HSE06 gives K2SnAs2 in Ibam (-0.8% uniaxial strain along [010]) a volume of 34.1 Å³ per atom.
PET-MAD-S 1.6+D3(BJ) (machine-learned potential) gives La2S2HF in #40 a volume of 18.6 Å³ per atom.
r2SCAN gives palladium monotelluride in #225 (ε_biax = +1.5% in the (001) plane, all other strains zero) a lowest optical phonon at the zone centre (negative if imaginary) of 120.5 cm⁻¹.
HSE06+D3(BJ) predicts that C20H8N2S4 in P21 (at 1.5 GPa) has a volume of 10.8 Å³ per atom. Experimentally, C20H8N2S4 (P21) at ambient pressure has a volume of 12.16 Å³/atom (298 K, diffraction).
PBEsol predicts that orthorhombic potassium niobate has a mean electron effective mass of 0.47 electron masses.
TPSS gives Li14P2N6O3 in #147 (ε_biax = +2.4% in the (0001) plane) a mean electron effective mass of 0.59 electron masses.
HSE06 gives Ga3BiTe2 in #139 (remark: doubtful: it includes the strain energy of another functional's geometry) a formation energy of -0.12 eV per atom.
r2SCAN predicts that TaMo6 in R-3m has a formation energy of -0.08 eV per atom.
r2SCAN gives AuSnSb in F-43m a Poisson's ratio (Hill average) of 0.453, a longitudinal speed of sound in a polycrystal of 3.008 km/s, a transverse speed of sound in a polycrystal of 0.878 km/s and an elastic Debye temperature of 100.6 K.
SevenNet-l3i5 (machine-learned potential) predicts that ordered Cd0.75Hg0.25Te in #160 has a formation energy of -0.40 eV per atom.
r2SCAN predicts that Cu2HgSiSeS2Te in #8 has a formation energy of -0.35 eV per atom.
PBEsol predicts that HfZrMo4O16 in C2/m (+3% uniaxial strain along [100]) has a volume of 16.7 Å³ per atom.